According to PBE+D3(BJ), AlB3P4 (Pmm2) (at 1.5 GPa) has a mean atomic volume of 16 Å³ per atom.
According to GGA-PBEsol, ordered Ga0.75Al0.25N (P-43m) ((001)-plane biaxial strain: -0.8%) has a mean atomic volume of 11 Å³ per atom.
As measured, SiC (R3m) at ambient pressure has a volume of 10.34 Å³/atom (diffraction). According to rev-vdW-DF2, SiC (P3m1) (at 0.5 GPa) has a mean atomic volume of 11 Å³ per atom.
At the GGA-PBE level, Sb2TaMoO8 (I-4) shows a mean atomic volume of 13 Å³ per atom.
According to GGA-PBE, AuCuSn2 (P-3m1) (+1.5% uniaxial strain along [1-100]) has a mean atomic volume of 21 Å³ per atom.
At the GGA-PBEsol level, Sn2ZnNi (P-3m1) ((0001)-plane biaxial strain: -2%) shows a mean atomic volume of 18 Å³ per atom.
As measured, SrGeO3 (C2/c) has a volume of 15.91 Å³/atom (293 K, diffraction). According to rigid-ion Morse (force field), SrGeO3 (R32) has a mean atomic volume of 13 Å³ per atom.
In the lab, unstrained SbSBr (Pnma) shows a volume of 26.18 Å³/atom (diffraction). According to PET-OMAD-S+D3(BJ) (machine-learned potential), SbSBr (Pnma) (+1% biaxial strain in the (010) plane) has a mean atomic volume of 24 Å³ per atom.
At the RPBE level, IrAl2 (P4/mmm) (+1.5% uniaxial strain along [110]) shows a mean atomic volume of 18 Å³ per atom.
Experiment gives Al (Fm-3m) a volume of 16.60 Å³/atom (diffraction). According to GGA-PBE, Al (aluminum) (Fmmm) has a mean atomic volume of 19 Å³ per atom.
According to r²SCAN, Nb3Zr2C2N3 (I4mm) ((100)-plane biaxial strain: -3%) has a mean atomic volume of 11 Å³ per atom.
According to GGA-PBE, ordered PbS0.75Se0.125Te0.125 (R-3m) (uniaxial [0001] strain of -1.5%) has a mean atomic volume of 28 Å³ per atom.
According to PET-OMAD-S+D3(BJ) (machine-learned potential), B4N3P (Imm2) has a mean atomic volume of 10 Å³ per atom.
At the r²SCAN level, ordered EuS0.5Te0.5 (P4/mmm) shows a mean atomic volume of 31 Å³ per atom.
At the GGA-PBE level, Mo3Ni (R-3m) shows a mean atomic volume of 15 Å³ per atom.
According to GGA-PBEsol, Ni2ThGe2 (P4/nmm) has a mean atomic volume of 16 Å³ per atom.